Computed values

GGA-PBEsol gives orthorhombic AlGa2N3 (No. 71) a theoretical smallest direct gap of 1.389 eV. In the lab, AlGa2N3 (alloy, P63mc) shows a band gap of 4.09 eV (film, photoluminescence peak).

GGA-PBE gives a neutral In vacancy in zinc-blende InP (F-43m) (32-atom cell) an average outward breathing displacement of the defect's nearest neighbours of -0.144 Å and a greatest distance moved by any host atom of 0.144 Å.